{"compound": "ordered In0.5Ga1.5O3", "space_group": "R3", "system": "neutral In monovacancy (VIn), periodic cell with 40 atoms", "method": "DFT-PBE", "net magnetic moment of the simulation cell (spin only) [Bohr magnetons]": 3, "largest single-site spin moment (m_max) [Bohr magnetons]": 0.452}
{"compound": "BP", "system": "nanosheet", "method": "optB86b-vdW", "ionization potential [eV]": 5.24}
{"compound": "HfBiZn", "space_group": "P4/mmm", "method": "DFT-r2SCAN", "density of states N(E) averaged over approximately E_F ± 0.2 eV [states/eV per atom]": 0.570}
{"compound": "TiW7(010) surface", "space_group": "Cmmm", "system": "thickness t = 6.7 Å", "method": "DFT-PBEsol", "density of states N(E) averaged over approximately E_F ± 0.2 eV [states/eV per atom]": 1.004}
{"compound": "TaHfSe4", "space_group": "P2/m", "method": "PBE+D3(BJ)", "average layer-to-layer distance [angstrom]": 6.088}
{"compound": "MnS", "space_group": "R-3m", "system": "Mn-site Ag (AgMn), 1 in every 14 substituted", "method": "LAK", "computed largest E_g near the Fermi energy [eV]": 1.963, "computed highest occupied to lowest unoccupied eigenvalue gap [eV]": 0.000}
{"compound": "lonsdaleite (C)", "space_group": "P6_3/mmc", "experiment": "a = 2.518, c = 4.183 Å (polycrystal, XRD Rietveld refinement); C (phase not stated): density 3.51 g/cm³", "method": "DFT-PBE", "cell length a [angstrom]": 2.511, "unit-cell edge length c [angstrom]": 4.179, "calculated density [g/cm^3]": 3.497, "mean nearest-neighbour distance [angstrom]": 1.542, "minimum pair distance r_min (H atoms omitted) [angstrom]": 1.542}
{"compound": "RhPd2", "system": "thin (0001)-oriented layer, ~14 Å thick ({111} of the parent cubic lattice), outermost Pd replaced by Pt", "method": "r²SCAN+rVV10", "density of states N(E) averaged over approximately E_F ± 0.2 eV [states/eV per atom]": 1.131, "DOS spin polarization near E_F [%]": -30.82, "largest single-site spin moment (m_max) [Bohr magnetons]": 1.380}